DFT results

With PBEsol, we obtain for CoBi₂FeO₆ (space group C2/m) (on the lattice of TiBi2FeO6) (remark: doubtful) a largest local magnetic moment (spin contribution) of 3.052 Bohr magnetons.
With PBE+U, we obtain for KGdC₂O₆ (space group C2/c) a largest local magnetic moment (spin contribution) of 6.840 Bohr magnetons.
With rVV10, we obtain for chromous bromide (space group C2/m) (remark: not the ground state) a largest local magnetic moment (spin contribution) of 3.487 Bohr magnetons.
With revPBE, we obtain for WTi₃O₈ (space group Cmmm) a largest local magnetic moment (spin contribution) of 0.264 Bohr magnetons.
In the lab, unstrained FeScO3 (R3c) shows an ordered moment of 3.71 μB (for Fe, roughly, at 5 K). Calculations on FeScO3 (space group R32) (on the lattice of FeAlO3) with HSE06 yield a largest local magnetic moment (spin contribution) of 0.877 Bohr magnetons.
With PBE, we obtain for NbVP (space group Pnma) a largest local magnetic moment (spin contribution) of 0.000 Bohr magnetons.
Calculations on ordered MnSe₀.₅Te₀.₅ (space group P2/m) (+3% uniaxial strain along [001], other dimensions held) with r²SCAN yield a largest local magnetic moment (spin contribution) of 4.407 Bohr magnetons, a ΔE vs. the undeformed cell of 6.830 meV per atom and a longitudinal stress in uniaxial tension (+) or compression (−) of 2.997 GPa.
Calculations on copper cobalt tin sulphide (space group Fmm2) with LDA yield a largest local magnetic moment (spin contribution) of 1.706 Bohr magnetons.